First-principles data

[LDA] Sb2GaP2As (I-4m2, tetragonal) (remark: doubtful: it includes the strain energy of another functional's geometry): ΔH_f = 0.16 eV/atom
[PET-OMAD-S (machine-learned potential)] GaAlSb2 (P-4m2), +2.4% biaxial strain in the (001) plane: V/N = 29.5 Å3/atom
[PBEsol] wurtzite InN (P63mc), +1.2% biaxial strain in the (0001) plane: Hill shear modulus = 54.47 GPa, polycrystalline Young's modulus (Hill) = 142.9 GPa, single-crystal elastic constant C11 = 207.2 GPa, single-crystal elastic constant C12 = 97.30 GPa, single-crystal elastic constant C13 = 83.13 GPa, single-crystal elastic constant C33 = 202.0 GPa; vs observed: InN (P63mc): C11 225 GPa (film, grazing-incidence inelastic x-ray scattering), C13 108 GPa (film, grazing-incidence inelastic x-ray scattering), C33 265 GPa (film, grazing-incidence inelastic x-ray scattering); unstrained InN (wurtzite, P63mc): C12 104 GPa (300 K)
[PBEsol] Ta2RuAl (I4/mmm, tetragonal) (remark: doubtful: the cell is unstable against strain in DFT): single-crystal elastic constant C11 = 115.6 GPa, single-crystal elastic constant C12 = 293.9 GPa, single-crystal elastic constant C13 = 194.2 GPa, single-crystal elastic constant C33 = 276.1 GPa, single-crystal elastic constant C44 = 91.24 GPa
[PBEsol] ZnGeN2 (R-3m, rhombohedral), under biaxial strain of +2.4% in the (0001) plane: length of lattice vector a = 3.025 Å, c = 14.89 Å, crystal density = 7.006 g cm⁻³, ⟨d_NN⟩ = 2.103 Å, shortest Ge–neighbor distance in the first coordination shell = 2.061 Å, first-shell Ge bond distance (max.) = 2.061 Å
[r²SCAN] Hf2TiN3 (P-3m1, trigonal), cell parameters taken from Hf2TiC3: near-Fermi-level density of states (DOS, window half-width ≈ 0.2 eV) = 0.368 states/eV per atom, direction-averaged Drude plasma frequency = 6.730 eV, free-carrier plasma energy in the ab plane = 6.914 eV, intraband plasma energy for polarisation parallel to the c axis = 6.348 eV, direction-averaged ρλ = 8.430 10⁻¹⁶ Ω m², in-plane ρ_0 × λ (⊥ c) = 7.641 10⁻¹⁶ Ω m²
[r²SCAN] B2 TiOs (Pm-3m): intrinsic resistivity at 300 K = 4.3 μΩ cm
[PBE] HfTiN2 (P-6m2), on the lattice of HfZrN2: near-Fermi-level density of states (DOS, window half-width ≈ 0.2 eV) = 0.314 states/eV per atom
[PBE] gamma-VH2 (Fm-3m): V/N = 6.2 Å3/atom; vs observed: volume 6.49 Å³/atom (diffraction)
[GLLB-SC] ScAl2N3 (P3m1), +1% uniaxial strain along [0001]: calculated minimum direct energy gap = 5.485 eV
[PBEsol] Au2S (Pn-3m, cubic), under biaxial strain of +2% in the (001) plane: strain energy per atom = 1.074 meV per atom, ⟨σ_∥⟩ (tension positive) = 0.394 GPa
[r²SCAN] LiAg7 (Fm-3m, cubic): intrinsic resistivity at 300 K = 3.0 μΩ cm